Crystal  Space group  Case  observed  Theory  Result
AlGa2N3  I-4m2, #119  pressure: 2.5 GPa  AlGa2N3 (alloy, P63mc): band gap 4.09 eV (film, photoluminescence peak)  GW (G0W0 from r2SCAN)  computed Eg 4.15 eV
NiZnGa  Amm2  -  -  PBEsol  ΔEf -0.28 eV atom⁻¹